DFT (PBE) run on Zr6Co7Al16 [Fm-3m] finished: net magnetic moment = 0.07 μB/atom
DFT (PBEsol) run on anatase-type SnO₂ finished: lattice constant a = 4.015 Å, lattice constant c = 10.26 Å, density = 6.051 g/cm³, mean distance to the nearest neighbour = 2.065 Å, shortest distance from Sn to its first shell of neighbours = 2.065 Å, longest distance from Sn to its first shell of neighbours = 2.083 Å; vs expt.: SnO2 (P42/mnm): density 7 g/cm³ (288 to 298 K)
DFT (PBE) run on V₆CoNi₆ [R3̄m] finished: formation energy = -0.13 eV/atom
PBE0 run on NaBaCeAsO₆ [F4̄3m] finished: calculated smallest direct gap = 4.422 eV
DFT (PBE) run on GaInP2 [C2/m] finished: volume = 19.2 Å³/atom
PET-OMat-S (machine-learned potential) run on NbN [I41md], -2% biaxial strain in the (100) plane finished: energy relative to the unstrained cell = 19.84 meV/atom, mean in-plane stress, positive in tension = -14.78 GPa
rev-vdW-DF2 run on GeSc₂Se₄, 2D slab, -0.75% in-plane biaxial strain (remark: doubtful) finished: electron affinity = 5.18 eV
DFT (PBE) run on WMoN2 [Cm] finished: calculated band gap = 0.00 eV
DFT-LDA run on Zn₂SeTe [P3m1], at 8 GPa (remark: without LO-TO splitting) finished: highest zone-center phonon frequency = 263 cm-1
DFT (r2SCAN) run on NbNi₅O₈ [C2/m] finished: largest spin moment on one atom = 1.680 μB
vdW-DF2 run on fluorite-type CoSi₂ [Fm3̄m], (110) plane strained biaxially by -0.75% finished: volume = 13.6 Å³/atom; vs expt.: unstrained CoSi2 (Fm-3m): volume 12.87 Å³/atom (diffraction)
DFT (PBE) run on SnS₂, 2D slab finished: lattice constant a = 3.697 Å, mean distance to the nearest neighbour = 2.596 Å, height between the outermost atoms = 2.954 Å
DFT (PBEsol) run on K₂CuGaBr₆ [Fm3̄m], at 3 GPa finished: lattice constant a = 10.05 Å, density = 4.520 g/cm³, mean distance to the nearest neighbour = 2.715 Å, mean distance from the Br site to its 2 nearest neighbours = 2.513 Å
DFT (PBEsol) run on SrLaAuSi₃ [Amm2] (remark: doubtful: it includes the strain energy of another functional's geometry) finished: formation energy = -0.71 eV/atom
DFT (PBE) run on Y2Ga2AlInN6 [P1], +1.6% biaxial strain in the (001) plane, other dimensions held finished: hole mass (harmonic mean over directions) = 1.598 m_e, energy relative to the unstrained cell = 7.204 meV/atom, mean in-plane stress, positive in tension = 4.965 GPa
DFT-LDA run on Pb₂SSe [R3̄m], at 4.5 GPa finished: lowest optical phonon at the zone centre (negative if imaginary) = 69.49 cm⁻¹